Calculated properties

Calculations on GeSi4C (Cm) with mBEEF yield an average volume per atom of 16.6 Å³ per atom.
Calculations on LaNi₃Cu₂ (P6/mmm) with HISS+SOC yield an average volume per atom of 14.6 Å³ per atom.
Calculations on PdSn₂ (Fm3̄m) with LDA yield an average volume per atom of 21.7 Å³ per atom. In the lab, PdSn2 (I41/acd) shows a volume of 21.37 Å³/atom (diffraction).
Calculations on lead dichloride (PbCl₂) (Fm3̄m) with GGA-PBEsol yield an average volume per atom of 27.6 Å³ per atom. Experimentally, PbCl2 (Pnma) has a volume of 25.91 Å³/atom (diffraction).
With r2SCAN-L, we obtain for BaLa₂O₂ (I4/mmm) (remark: doubtful: the cell isn't fully relaxed) an average volume per atom of 34.1 Å³ per atom.
With r²SCAN, we obtain for scandium oxysulphide (Sc₂O₂S) (P3̄m1) (uniaxial [0001] strain of -4.5%) an average volume per atom of 13.4 Å³ per atom. When unstrained Sc2O2S (P63/mmc) is measured, the volume is 13.43 Å³/atom (diffraction).
Calculations on YZr₂Rh (P4mm) with HSE (remark: doubtful: it relaxed to a cell whose proportions differ from the given one's by over 8%) yield an average volume per atom of 22.7 Å³ per atom.
With AM05, we obtain for half-Heusler ZrCoBi an average volume per atom of 19.3 Å³ per atom.
With HSE, we obtain for In₃Ga₂AsSb₄ (R3m) (uniaxial [0001] strain of -1.5%) an average volume per atom of 31.0 Å³ per atom.
With GGA-PBEsol, we obtain for KSr₂Ca₃ (P4/mmm) (remark: doubtful) an average volume per atom of 48.1 Å³ per atom.
With BEEF-vdW, we obtain for Li₂MgZnSb₂ (P4̄m2) an average volume per atom of 23.6 Å³ per atom.
With PET-OMat-S (machine-learned potential), we obtain for Cs₃LaIn₂S₆ (Cm) an average volume per atom of 29.5 Å³ per atom.
With GGA-PBEsol, we obtain for Lu2Ti2O7 (C2/m) an average volume per atom of 14.0 Å³ per atom.
With GGA-PBEsol, we obtain for In2GaTe2Se (P-3m1) an average volume per atom of 26.0 Å³ per atom.
Calculations on Ti₂NiSi₂ (P4/mbm) with r2SCAN-L yield an average volume per atom of 13.8 Å³ per atom.
Calculations on Pb₃CdSSe₃ (Cm) with r²SCAN yield an average volume per atom of 27.1 Å³ per atom.
Calculations on Nb₄ZnSnC₂ (P6̄m2) with SevenNet-0 (machine-learned potential) yield an average volume per atom of 15.5 Å³ per atom.
With GGA-PBEsol, we obtain for Ta5NbN6 (I4/mmm) an average volume per atom of 12.5 Å³ per atom.
With GGA-PBEsol, we obtain for ScGaAl2N4 (Pm) (at 16 GPa) an average volume per atom of 10.7 Å³ per atom.
Calculations on La₂AgIn₃ (P3m1) (at 1.5 gigapascals) with r2SCAN+SOC yield an average volume per atom of 27.1 Å³ per atom.
Calculations on BaBi₂O₄ (C2/m) (+1.2% biaxial strain parallel to (100)) with r2SCAN+D3(BJ) yield an average volume per atom of 19.5 Å³ per atom.
Calculations on LaMoN₃ (Pmc2₁) (uniaxial [010] strain of -1.6%) with r2SCAN+SOC yield an average volume per atom of 13.2 Å³ per atom.
With GGA-PBEsol, we obtain for Rb3TeH (Pm-3m) an average volume per atom of 34.0 Å³ per atom.
With r²SCAN, we obtain for Ga2Al2AsSb3 (P3m1) an average volume per atom of 27.7 Å³ per atom.